Simulation summary

Crystal	Symmetry	experiment	Theory	low-frequency dielectric constant
HoO(IO3)	Pca2_1, No. 29	-	r2SCAN+D4	13.4
MgBe2F6	C2, No. 5	-	r²SCAN	3.6
ThGeO4	I41/a	-	r²SCAN	18.8
Na2Be3O4	R32, No. 155	-	r²SCAN	19.6
AgSbS2	Cmc2_1, No. 36	-	r2SCAN+rVV10	23.3
nadorite (PbSbO2Cl)	-	-	HSE06	30.9
Na2MgSiS4	C2	-	r²SCAN	9.4
LuSeCl	P2_1/m, No. 11	-	PBE	8.3
Na3VS4	I-43m, No. 217	-	r²SCAN	13.0
Lu2Zr3O9	P1, No. 1	-	r²SCAN	25.9
Rb3TbF6	P2_1/c, No. 14	-	r²SCAN	8.3
monoclinic AlNbO4	-	static permittivity 12 (ceramic, at microwave frequency)	r2SCAN+D4	12.3
RbMgBr3	P63/mmc	-	r2SCAN+rVV10	9.3
KLaO2	R-3m	-	r²SCAN	17.9
CaV2O6	I4/mmm, No. 139	CaV2O6 (C2/m): static permittivity 10.2 (powder, microwave dielectric measurement)	r²SCAN	157.4
Fr2YAcS4	R-3m, No. 166	-	r²SCAN	12.6
BaYCuTe3	Cmcm, No. 63	-	r2SCAN+rVV10	15.5
CsLaZnTe3	Cmcm, No. 63	-	r2SCAN+rVV10	11.0
HfNCl	R-3m	-	r2SCAN+rVV10	10.4
lacroixite (NaAl(PO4)F)	-	-	r²SCAN	7.1
Na4LiIO6	C2/m	-	r²SCAN	7.2
NaTaO3	R3c, No. 161	NaTaO3 (Pnma): static permittivity 113.8 (polycrystal, microwave measurement at 3.52 GHz)	r²SCAN	87.2
ordered Sn0.5Ge0.5Te	Cm, No. 8	-	r2SCAN+rVV10	129.5
Sc2Se3	R-3, No. 148	-	r²SCAN	20.5